Computed values

- Hf2CuSi4 (Cmcm), (171)-oriented surface: DFT-r2SCAN work function 4.45 eV
- spinel MnCr2S4: DFT-HSE06 theoretical min. direct gap 2.58 eV
- Ag3Pb2Cl7 (Cmc21), (100)-oriented surface: r2SCAN+rVV10 specific surface energy 0.30 J/m²
- spinel Ni2GeO4: r2SCAN+U, with HSE06's ε∞ highest zone-centre vibrational frequency including the LO shift 768 cm⁻¹
- Zn2GaO2N (Cmc21): strained cells' levels (r2SCAN, without spin-orbit coupling) deformation potential Ξ of the conduction band 4.6 eV
- ScAsO3 (R3m): DFT-r2SCAN cell volume per atom 14.5 A^3/atom
- ZnIn2SnSb4 (I-42m): TASK theoretical energy difference ΔEg between the smallest direct and fundamental band gaps in TASK 0.00 eV
- Ta2Ni3Si (P63/mmc), (10-10)-oriented surface: DFT-r2SCAN work function 4.45 eV
- HfIr2Zn (Fm-3m): DFT-r2SCAN cell volume per atom 15.4 A^3/atom
- cubic pyrochlore Sc2Ge2O7: r2SCAN0 E_f -2.84 eV per atom
- Sc4TiN5 (C2/m), (101)-oriented surface: DFT-r2SCAN specific surface energy 1.39 J/m²
- ErAgS2 (I41md): HSE06+D3 cell volume per atom 20.5 A^3/atom
- Ti8O13 (P-1): DFT-HSE06 E_f -3.12 eV per atom
- TaMn (Pm-3m), (210)-oriented surface, spin polarisation off: DFT-r2SCAN specific surface energy 3.68 J/m²
- Ca7Ge3N2 (Cmmm), (010)-oriented surface: DFT-r2SCAN specific surface energy 0.79 J/m²
- Mg2Ti3O8 (P63mc): r2SCANh cell volume per atom 10.8 A^3/atom
- Ag2ZrTe3 (C2/m): DFT-r2SCAN mass density 6.67 g/cc, energy above the convex hull of competing phases 2 meV/atom, atomization energy per atom 3.62 eV per atom
- Th2N2S (P-3m1): r2SCAN+rVV10 magnetic moment per atom 0.00 μ_B/atom
- Ti5CN4 (R-3m): DFT-r2SCAN mass density 5.31 g/cc, energy above the convex hull of competing phases 11 meV/atom, atomization energy per atom 6.78 eV per atom, DOS at the Fermi level 0.39 per eV per atom
- MnBrF (Pmmn): DFT-HSE06 theoretical min. direct gap 4.48 eV
- In2(CN2)3 (R-3c): r2SCAN, on the structure from HSE06 optical relative permittivity at the r²SCAN level 3.80
- Zr4PbC3 (R-3m), (0001)-oriented surface: DFT-r2SCAN specific surface energy 1.47 J/m²
- Ac2MnO5 (Pnma), temperature: 300: Boltzmann equation in the hybrid HSE06 (remark: without scattering by spins) direction-averaged lattice thermal conductivity κ_lat at room temperature from the HSE06 phonon BTE 1.53 W/(m K), phonon thermal conductivity κph in the direction where it is lowest, from the Boltzmann equation with HSE06 at room temperature 1.02 W/(m K), max-to-min anisotropy ratio of the phonon thermal conductivity at room temperature from HSE06 BTE calculations 2.17
- Ba6Ga2O8(O2) (I4/m), temperature: 300: DFT-r2SCAN phonon thermal conductivity κph in the direction where it is highest, from the Boltzmann equation with r2SCAN at room temperature 1.73 W/(m K), r2SCAN-BTE orientationally averaged lattice thermal conductivity at room temperature in the isotopically pure limit 1.62 W/(m K), four-phonon contribution to the total scattering rate of heat-carrying phonons at room temperature (BTE, r2SCAN) 13.0 %, phonon MFP at 50% of cumulative κL at room temperature from the Boltzmann transport equation with r2SCAN 9.7 nm, κ_lat along the a axis at room temperature from the phonon Boltzmann equation in r2SCAN 1.56 W/(m K), b-axis lattice thermal conductivity at room temperature from the Boltzmann transport equation with r2SCAN 1.56 W/(m K)
- BaV3O8 (P21/m): harmonic phonons (r2SCAN+U, with PBEsol+U's Born charges) r2SCAN+U frequency of the lowest zone-center optical mode (imaginary reported as negative) 55 cm⁻¹, ω_max(Γ) (r2SCAN+U, no LO-TO splitting) 1014 cm⁻¹, lowest vibrational frequency among modes that double the unit cell (r2SCAN with Hubbard U, negative for an unstable mode) 32 cm⁻¹, r2SCAN+U most negative phonon frequency (0 if no imaginary modes) 0 cm⁻¹, highest lattice vibrational frequency from r2SCAN with a Hubbard U correction 1061 cm⁻¹, mean phonon wavenumber at the r²SCAN+U level 384 cm⁻¹
- Na3GeTe3 (P21/c): DFT-HSE06 E_f -0.76 eV per atom
- Ba4Nb2WO12 (R-3m): r2SCANh (remark: without LO-TO splitting) maximum zone-center phonon frequency (no LO-TO splitting) 872 cm⁻¹
- orthorhombic Sb2O3 (Pccn): r2SCANh cell volume per atom 17.1 A^3/atom [experimental value: volume = 16.56 Å³/atom (diffraction)]
- Rb3BiO4 (R3c): DFT-r2SCAN modulus of rigidity 10 GPa, elastic modulus 26 GPa
- Mg3ZnN (Pm-3m): anisotropic Eliashberg theory in r2SCAN anisotropic Eliashberg Tc (r2SCAN, with any spin-orbit correction) 0.5 K
- Lu3Ni6Al2 (Im-3m): DFT-r2SCAN E_f -0.58 eV per atom
- Ag2HgSnTe4 (I-42m), (105)-oriented surface: DFT-r2SCAN specific surface energy 0.28 J/m²